Simulation summary

We ran r²SCAN+rVV10 on ordered CdTe0.5S0.5 [Pna2_1, orthorhombic] and found that its volume is 29 Å³/atom. We ran r²SCAN+rVV10 on W6MoSi14N28 [R3, rhombohedral] and found that its volume is 10 Å³/atom. We ran r²SCAN+rVV10 on YMgSiO4F [C2/c, monoclinic] and found that its volume is 11 Å³/atom. When Sc4BiSb3 [Pm-3m, cubic] is calculated with r²SCAN+rVV10, the volume is 26 Å³/atom. We ran r2SCAN on GdGa [Cmcm, orthorhombic] and found that its volume is 24 Å³/atom. We ran r2SCAN on Cu2OCl2 [Fddd, orthorhombic] and found that its volume is 18 Å³/atom. Measurements on Cu2OCl2 (Fddd) find a volume of 17.38 Å³/atom (diffraction). We ran r2SCAN on ordered W0.5Mo0.5O3 [Pc, monoclinic] and found that its volume is 13 Å³/atom. We ran r2SCAN on InGaAsP [R3m] and found that its volume is 24 Å³/atom. We ran r2SCAN on Hf5Pb2C4 [P-3m1] and found that its volume is 17 Å³/atom. We ran r²SCAN+rVV10 on Cu2CdSiS4 [C2/m, monoclinic] and found that its volume is 20 Å³/atom. Experiment gives Cu2CdSiS4 (Pmn21) a volume of 19.24 Å³/atom (diffraction). We ran HSE06 on CsY2CuTa4O14 [P2_1/c, monoclinic] and found that its volume is 15 Å³/atom. We ran r2SCAN on Ti2Pt3AuAl14 [Amm2] and found that its volume is 17 Å³/atom. When BaHfN2 [P4/nmm] is calculated with r²SCAN+rVV10, the volume is 18 Å³/atom. We ran r2SCAN on perovskite barium stannate and found that its volume is 14 Å³/atom. As measured, it has a volume of 13.87 Å³/atom (diffraction). We ran r2SCAN on Hf2PbB3 [P-6m2, hexagonal] and found that its volume is 14 Å³/atom. When ordered Sc0.25Ga0.75N [Cmc2_1, orthorhombic] is calculated with HSE06, the volume is 12 Å³/atom. When TiTaVCo3Ge2Bi [Cm] is calculated with r2SCAN, the volume is 16 Å³/atom. We ran r²SCAN+rVV10 on Ga2Sb4O8S [P-42_1c, tetragonal] and found that its volume is 14 Å³/atom. We ran r2SCAN on La7O6(O2)5 [C2/m, monoclinic] and found that its volume is 15 Å³/atom. When TcSb2 [Pnnm, orthorhombic] is calculated with PBEsol, the volume is 22 Å³/atom. We ran r²SCAN+rVV10 on Rb2SrB3CN2 [C2, monoclinic] and found that its volume is 26 Å³/atom. We ran r2SCAN on Cu5Sn4 [C2/m, monoclinic] and found that its volume is 18 Å³/atom. We ran r²SCANh on BaAuSb [F-43m] and found that its volume is 32 Å³/atom. As measured, BaAuSb (P63/mmc) has a volume of 30.23 Å³/atom (diffraction). We ran r2SCAN on Zr2Ti19Al39 [Pmm2] and found that its volume is 16 Å³/atom. We ran rev-vdW-DF2 on HgC12F23 [P-1, triclinic] and found that its volume is 15 Å³/atom. We ran r2SCAN on Cs2NiPt3Ge4 [C222, orthorhombic] and found that its volume is 25 Å³/atom. When PaVO5 [Pnma] is calculated with r²SCAN+rVV10, the volume is 20 Å³/atom. We ran r²SCAN+rVV10 on Cu4Mg3TeO8 [R-3m, rhombohedral] and found that its volume is 12 Å³/atom. When ZnBeSe2 [I-42d, tetragonal] is calculated with r2SCAN, the volume is 20 Å³/atom. When YOsAl2 [Cmcm, orthorhombic] is calculated with r2SCAN, the volume is 19 Å³/atom. We ran r2SCAN on CaAlSi [I4_1md, tetragonal] and found that its volume is 22 Å³/atom. We ran r2SCAN on BaTi3O7 (barium trititanate) [C2/m, monoclinic] and found that its volume is 12 Å³/atom.